Calculated properties

Crystal; Symmetry; Case; experiment; Functional; Remark; Theoretical electronic band gap [eV]
Ni2CoRu3; Cm, No. 8; -; -; PBEsol+DMFT; -; 0.00
CsTeSe3(0 0 1) surface; P2_1/c, No. 14; 19.6 Å slab; -; DFT-HSE06; -; 1.36
HfBi2SrS4O2; P1, No. 1; -; -; r2SCANh; -; 2.60
Ir5Sc4Y(1 0 1) surface; P4/mmm, No. 123; 9.5 Å slab; -; DFT-PBEsol; -; 0.00
Zn3Sc2Ge; Fmmm, No. 69; -; -; DFT-HSE06; -; 0.00
NbTe5; Cmcm, No. 63; 2D sheet, 1L; -; HSE06+D3(BJ); -; 0.00
cubic GaFeMn2; -; -; -; PBEsol+DMFT; -; 0.00
At2Br; C2; sheet, 3 layers; -; HSE06+D3(BJ); -; 1.60
Al7Ni4CoPt2; Pm, No. 6; -; -; PBEsol+DMFT; -; 0.00
Al3AgCo2; P4/mmm, No. 123; -; -; AM05; -; 0.00
MgNa2SiSe4; Fmm2; -; -; DFT-HSE06; -; 2.47
CdCl2; R-3m, No. 166; 2D sheet, 2L; bulk CdCl2 (R-3m): band gap = 6.4 eV (single crystal, near-normal-incidence reflectance); DFT (LDA); -; 3.48
ordered GaSe0.5S0.5; R3m, No. 160; 2D sheet, 3L; -; PBE0@PBE; -; 2.89
Al3AgTa2(10-10) surface; P6_3/mmc, No. 194; 4.5 Å slab; -; SOGGA; -; 0.00
LuPO4(0 0 1) surface; I4_1/a, No. 88; 13.7 Å slab; bulk LuPO4 (I41/amd): band gap = 8.27 eV (approximate value); DFT-PBEsol; -; 5.07
Co2FeScSb2(0 1 0) surface; Pmn2_1, No. 31; 8.2 Å slab; -; DFT-HSE06; -; 0.00
BiLaO2Se(1 1 0) surface; P2_1/m, No. 11; 10.3 Å slab; -; DFT (LDA); -; 1.98
ordered Sn0.25Ge0.75(0 0 1) surface; Cmcm, No. 63; H-terminated 8.3 Å slab; -; DFT-HSE06; -; 1.42
Al2Ca4N; -; slab cut parallel to the (110) plane, approximately 8 Å thick, indexed in the ordered unit cell, with Mg on the outermost Ca sites; -; DFT-HSE06; -; 0.00
PbO2(0 0 1) surface; Pnma, No. 62; 8.5 Å slab; bulk PbO2 (β, P42/mnm): optical gap = 1.7 eV; DFT-HSE06; doubtful: the cells may differ in a second way, such as a distortion that only some of them made, so their differences needn't come from the stated change; 1.32
CoRhLa6(10-10) surface; R-3, No. 148; 9.7 Å slab; -; DFT-r2SCAN; -; 0.00
Zn2Cu4Ca; I4/mmm, No. 139; -; -; N12; -; 0.00
Ba2PtAs2; C2/m; (010) surface, 4.3 Å film; -; DFT-r2SCAN; -; 0.52
ordered PbTi0.5Zr0.5O3; Pmm2, No. 25; -; -; DFT-HSE06; -; 3.42